Computed values

Crystal & Space group & System & Theory & V/N [Å3/atom] & measured \\
\hline
tetragonal ordered InAs$_{0.25}$P$_{0.25}$Sb$_{0.5}$ & I$\bar{4}$ & - & SOGGA & 30.1 & - \\
tetragonal Ba-Mg-Ag-Zn compound BaMg$_{2}$AgZn & I4mm & - & DFT-r2SCAN & 26.3 & - \\
rhombohedral Cr-Mo-Ru compound Cr$_{3}$MoRu$_{2}$ & R$\bar{3}$m & - & MACE-MPA-0 (machine-learned potential) & 13.2 & - \\
tetragonal C$_{2}$HgN$_{2}$ & I$\bar{4}$2d & at 1 GPa & rVV10 & 19.0 & C2HgN2 (I-42d) at ambient pressure: volume 20.64 Å³/atom (diffraction) \\